Calculations on Mn substituting for Cr in C15 NbCr2 (space group Fd-3m) (1 in 16) with DFT-LDA (remark: doubtful) yield an electronic DOS in a window of about ±0.4 eV centered on the Fermi energy of 1.126 states/eV per atom.
Calculations on a Hf substitutional on Zr in trigonal zirconium tantalum carbide (ZrTa2C3) (space group P-3m1, trigonal) (1 in 4) with GGA-PBEsol yield a lattice parameter a of 3.186 Å, a unit cell dimension c of 7.815 Å, a mean dopant-site bond length (CN = 6) of 2.292 Å and a relative change in volume per atom of -0.336 %.
With HSE03, we obtain for the (010) monoclinic GeSiN2O surface (space group Cm, monoclinic) (7.5 Å film) an ionisation energy of 7.2 eV.
With GGA-PBEsol, we obtain for the (110) surface of C (space group Fd-3m) (3.8 Å film, hydrogen-capped) (remark: doubtful: it includes the strain energy of another functional's geometry) a surface formation energy with respect to the bulk and H2 molecules of -0.831 J/m^2.
Calculations on the (100) surface of CoNi2Si6 (space group Immm) (7.6 Å film) with r²SCAN yield a calculated band gap E_g of 0.0 eV.
Calculations on Sb substituting for Se in wurtzite ZnSe (space group P63mc) (under +2% of biaxial strain in the (0001) plane, 1 in 18) with GGA-PBE (remark: doubtful) yield a total spin moment per cell of 0.252 μ_B and a maximum local spin moment of 0.046 μ_B.
With GGA-PBEsol, we obtain for the (110) orthorhombic Li4C2PN3 surface (space group Amm2, orthorhombic) (8.0 Å film) a surface energy of 0.1 J/m^2.
Calculations on the neutral Hf vacancy (next to 1 S and 5 Se) in a sheet of HfSSe (27-atom cell) with GGA-PBEsol (remark: doubtful) yield an ionisation energy of 5.9 eV.
With PBE+D3(BJ), we obtain for a neutral Se interstitial in monoclinic SeS2 (space group C2, monoclinic) (24-atom cell, Se-rich) a formation energy of 1.0 eV.
Calculations on orthorhombic molybdenum tungsten oxide (MoWO6) (space group Amm2, orthorhombic) with r²SCAN yield a volume per atom of 14 Å^3/atom.
Calculations on the (11-20) surface plane of trigonal strontium magnesium nitride (SrMg2N2) (space group P-3m1, trigonal) (3.6 Å film) with GGA-PBE yield a calculated lowest direct band-gap energy E_dir of 0.504 eV.
Calculations on a (110) thin film of Mo (about 9 Å thick, with W for the outermost Mo) with rSCAN yield an electronic DOS in a window of about ±0.2 eV centered on the Fermi energy of 0.661 states/eV per atom.
With PET-OMAD-S (machine-learned potential), we obtain for tetragonal CsPbICl2 (space group P4/mmm, tetragonal) a Voigt–Reuss–Hill shear modulus of 6.56 GPa, a Young's modulus (Voigt–Reuss–Hill average) of 17.78 GPa, a maximum zone-centre phonon frequency ω_max of the modelled cell of 116.6 cm⁻¹, a ν_VRH of 0.355, a longitudinal sound velocity v_l (polycrystalline) of 2.546 km/s and a transverse acoustic velocity v_T in polycrystalline form of 1.208 km/s.
Calculations on a neutral C interstitial in γ-MoC (space group P-6m2) (36-atom cell) with DFT-LDA yield an electronic DOS in a window of about ±0.4 eV centered on the Fermi energy of 0.213 states/eV per atom.
With DFT-LDA, we obtain for a freestanding sheet of rhombohedral Al2SeS (space group R3m, rhombohedral) (2 layers) (remark: doubtful) an ionisation energy of 6.0 eV.
With DFT-LDA, we obtain for the (11-20) surface of VSiC2 (space group P3m1) (7.8 Å film) a vacuum work function of 4.7 eV.
With PET-OMat-S+D3(BJ) (machine-learned potential), we obtain for a neutral W-on-Mo antisite in WMoS4 (space group R3m) (24-atom cell, from the pure elements) a formation energy of 0.2 eV.
With GGA-PBE, we obtain for the (100) monoclinic HfTiGeSi3 surface (space group C2, monoclinic) (4.3 Å film) an average nearest-neighbor distance ⟨d_NN⟩ of 2.483 Å, a film thickness measured between the outermost atomic centers of 2.762 Å and a separation of the closest pair of atoms of 2.401 Å.
Calculations on BaPbTi2O6 (space group Pmm2) with PBEsol+U yield a calculated widest gap in the density of states around E_F of 2.330 eV and a calculated energy gap between occupied and unoccupied states of 2.330 eV.
Calculations on the (100) orthorhombic Al3P2As surface (space group Imm2, orthorhombic) (5.8 Å film) with PBE+D3 (remark: doubtful: it includes the strain energy of another functional's geometry) yield a surface energy of 1.1 J/m^2.
With SevenNet-l3i5 (machine-learned potential), we obtain for the neutral Ga vacancy in InGaO3 II (30-atom cell, from the pure elements) a formation energy of 8.9 eV.
With PET-OMAD-S (machine-learned potential), we obtain for the (11-20) surface plane of hexagonal Li5Mg intermetallic (space group P-6m2, hexagonal) (7.7 Å film) a surface energy of 0.5 J/m^2.
Measurements on KInS2 (C2/c) find a volume of 27.91 Å³/atom (diffraction). With r²SCAN, we obtain for rhombohedral potassium indium sulfide (KInS2) (space group R-3m, rhombohedral) a volume per atom of 24 Å^3/atom.
Calculations on a freestanding sheet of trigonal hafnium tin sulfide (HfSn3S8) (space group P-3m1, trigonal) (1 layer) with rev-vdW-DF2 yield an EA of 6.2 eV.
With GGA-PBE, we obtain for the (11-20) surface of PdPtSbI (space group P3m1) (8.5 Å film) a vacuum work function of 4.6 eV.
With DFT-LDA, we obtain for monoclinic aluminum indium gallium arsenide (Al2InGa3As6) (space group Cm, monoclinic) (remark: doubtful: it includes the strain energy of another functional's geometry) a mixing energy relative to InGaAs2 and AlGaAs2 in the R3m structure of -2.395 meV atom⁻¹.
Calculations on the (100) orthorhombic AgBiSCl2 surface (space group Cmcm, orthorhombic) (8.0 Å film) with GGA-PBE yield an ionisation energy of 6.1 eV.
As measured, La3NbO7 (Cmcm) has a volume of 15.01 Å³/atom (diffraction). Calculations on La3NbO7 (space group Cmcm) with GGA-PBE yield a volume per atom of 15 Å^3/atom.
Calculations on orthorhombic KNaY4Cu2S8 (space group Amm2, orthorhombic) with GGA-PBEsol (remark: doubtful) yield a one-third of the trace of the high-frequency dielectric tensor of 6.814.
With revPBE+D3, we obtain for MgSiO3 (space group R32) (remark: doubtful) a hole eff. mass (directional harmonic avg.) of 2.721 m₀.
With DFT-LDA, we obtain for a freestanding sheet of triclinic MoTe4Br (space group P-1, triclinic) (2 layers) a cleaving energy of 0.3 J/m^2.
Calculations on the neutral Nb vacancy in monoclinic yttrium niobium oxide (YNbO4) (space group P2/c, monoclinic) (24-atom cell) with GGA-PBEsol yield an average outward displacement of the defect's nearest neighbors of 0.243 Å and a maximum host-atom displacement Δr_max of 0.658 Å.